First-principles data

HSE06 predicts that CuAu-ordered In0.5Ga0.5Sb [P-4m2, #115] has a calculated smallest direct band-gap energy Eg,dir of 0.39 eV and a calculated electronic band gap Eg with SOC included of 0.13 eV. When In0.5Ga0.5Sb (alloy, F-43m) is measured, the band gap is 0.34 eV.
r2SCAN predicts that LiZr3Pd2N [P4/mmm, #123] has a shear modulus of elasticity of 54 GPa and an E-modulus of 144 GPa.
r2SCAN gives La2Ni2Al [Immm, #71] a shear modulus of elasticity of 24 GPa and an E-modulus of 64 GPa.
r2SCAN predicts that Al2WO6 [Pbcn, #60] has a calculated energy band gap of 2.97 eV.
r2SCAN gives Tc5Al4Ge6 [I4] an atomic volume of 14.2 A^3/atom.
HSE06+D3 predicts that AgCu2AsS4 [Pmn2_1, #31] has a magnetic moment per atom of 0.00 μB per atom.
r2SCAN gives Y2CSe [P6_3/mmc, #194] a shear modulus of elasticity of 73 GPa and an E-modulus of 177 GPa.
r²SCAN+rVV10 gives NbSeS2 [P-1, #2] an E_f of -0.88 eV/atom.
r²SCAN+rVV10 gives Ba3Sr2(BO3)3Br [C222_1, #20] an E_f of -3.07 eV/atom.
r²SCAN0 gives Mg15BeO16 [R3m, #160] a magnetic moment per atom of 0.00 μB per atom.
HSEsol gives CuMgBeAlS4 [Pc] a calculated smallest direct band-gap energy Eg,dir of 4.04 eV, a calculated density of 2.91 g cm⁻³ and an E_hull (compound itself excluded from the hull) of 34 meV atom⁻¹.
r2SCAN gives Ti2O2(SO4)(OH)2·2H2O [C2/c, #15] a calculated density of 2.36 g cm⁻³, an E_hull (compound itself excluded from the hull) of 81 meV atom⁻¹ and a cohesion energy of 4.65 eV/atom.
PBEsol gives a (100)-oriented L10 PtZn surface [P4/mmm, #123] an electron work function of 4.50 eV.
r²SCAN+rVV10 predicts that LiGe2(AsO4)3 [R-3c] has a shear modulus of elasticity of 59 GPa and an E-modulus of 151 GPa.
r2SCAN predicts that La3Ni3Sb4 [I-43d, #220] has an E_f of -0.91 eV/atom.
r2SCAN gives a (301)-oriented Cs2TaNbN4 surface [I-4, #82] (remark: may be polar) a surface energy γ of 1.41 J/m2.
r2SCAN predicts that LaPd2Pb [Pmma, #51] has a calculated density of 10.02 g cm⁻³, an E_hull (compound itself excluded from the hull) of 6 meV atom⁻¹, a cohesion energy of 4.50 eV/atom and a density of states at the Fermi level of 0.51 per eV per atom.
r²SCAN+U gives a (101)-oriented Ni(NO3)2 surface [I4_1/a, #88] a surface energy γ of 0.13 J/m2.
r²SCAN+rVV10 predicts that SrCa2GeI2 [C2/m] has a bulk modulus B0 of 25 GPa.
r2SCAN gives a (0001)-oriented V4Ga2C3 surface [P6_3/mmc, #194] (remark: on (0001), next to Ga) a r2SCAN activation energy for dissociation of adsorbed H2O of 0.46 eV, a DFT-r2SCAN transition-state energy for bond cleavage in H2O of -0.01 eV and a r2SCAN dissociative adsorption energy of H2O (adjacent fragments) of -1.03 eV.
HSE06 gives Na2TlInSeS3 [R3m, #160] a calculated smallest direct band-gap energy Eg,dir of 1.42 eV and a calculated electronic band gap Eg with SOC included of 0.97 eV.
r2SCAN gives a (0001)-oriented ScGe4Te2 surface [P-3m1, #164] a surface energy γ of 0.05 J/m2.
r2SCAN predicts that the (101) surface of LaNbO3 [Pnma] has a surface energy γ of 1.12 J/m2.
r2SCAN gives Re5B6 [Cmmm, #65] a magnetic moment per atom of 0.00 μB per atom.
r²SCAN, Reuss's bound at 300 K gives orthorhombic perovskite SrHfO3 [Pnma, #62] a bulk modulus in the Reuss approximation at room temperature from the r2SCAN meta-GGA of 160.9 GPa.
r2SCAN gives TaSbO4 [Cc] an atomic volume of 13.7 A^3/atom. As measured, TaSbO4 (Pnna) has a volume of 13.37 Å³/atom (diffraction).
r2SCAN gives Cd3Zn7Al4Se15 [P1, #1] (non-spin-polarized) a calculated density of 4.83 g cm⁻³ and a cohesion energy of 3.12 eV/atom.
band alignment in G0W0 (on r²SCAN's bands) predicts that a (0001)-oriented Li5Nb4SbF30 surface [P3, #143] has an ionization energy (G0W0) of 13.14 eV and a depth of the G0W0 quasiparticle conduction band edge below the vacuum level of 3.29 eV.
r2SCAN gives a (0001)-oriented TbBeP surface [P6_3/mmc, #194] a surface energy γ of 1.52 J/m2.
r2SCAN gives a (100)-oriented TiV2Mn2 surface [I4/mmm, #139] a surface energy γ of 2.18 J/m2.
r2SCAN gives RbCrO2 [P6_3/mmc, #194] an atomic volume of 12.9 A^3/atom.
r2SCAN gives Ni3HgIn2 [P6/mmm, #191] a bulk modulus B0 of 114 GPa.